r²SCAN+rVV10 run on ZrSi2 (zirconium disilicide) (Fm-3m) (remark: doubtful: it includes the strain energy of another functional's geometry) finished: formation energy = 0.2 eV/atom; vs experiment: ZrSi2 (C49, Cmcm): formation enthalpy -159 kJ/mol (298 K)
MACE-MPA-0 (machine-learned potential) run on cubic gallium arsenide, +3% [110]/[001] shear strain finished: energy relative to the unstrained cell = 3.039 meV/atom, shear stress = 1.372 GPa
PBE run on γ-copper(I) bromide (F-43m) finished: volume = 24 Å³/atom; vs experiment: volume 23.09 Å³/atom (diffraction)
vdW-DF-cx run on ordered W0.5Mo0.5Te2 (P-6m2), +1.6% [1-100] uniaxial strain finished: volume = 25 Å³/atom
PBEsol run on MgAlSi (P4/nmm) finished: lowest optical phonon at the zone centre (negative if imaginary) = 128.2 cm⁻¹
PBEsol run on SnSi5 (Imm2), biaxial ε∥ = -1%, (001) plane finished: lattice constant a = 3.925 Å, lattice constant b = 11.77 Å, lattice constant c = 5.672 Å, density = 3.284 g/cm³, mean distance to the nearest neighbour = 2.376 Å, shortest distance from Sn to its first shell of neighbours = 2.541 Å
rev-vdW-DF2 run on Cr2PBr2I (Pmm2), antiferromagnetic order between adjacent (010) planes finished: net magnetic moment = 0.1 μB/atom
PBE0@PBE run on Ba2ZrPbO6 (Fm-3m), biaxial ε∥ = +0.75%, (111) plane finished: calculated smallest direct gap = 4.595 eV
PBEsol run on HgZnTe2 (P-4m2), -0.75% uniaxial strain along [110] finished: energy relative to the unstrained cell = 0.177 meV/atom, uniaxial stress, positive in tension = -0.228 GPa
LDA run on SnPbHf2O6 (Amm2), biaxial ε∥ = -1%, (010) plane finished: hole mass (harmonic mean over directions) = 0.515 m_e, energy relative to the unstrained cell = 2.329 meV/atom, mean in-plane stress, positive in tension = -2.477 GPa
LDA run on CdHgZnTe3 (Imm2) finished: lowest optical phonon at the zone centre (negative if imaginary) = 26.65 cm⁻¹
PBE run on HgMgS2 (P3m1), +2% uniaxial strain along [0001], other dimensions held finished: lowest optical phonon at the zone centre (negative if imaginary) = 50.51 cm⁻¹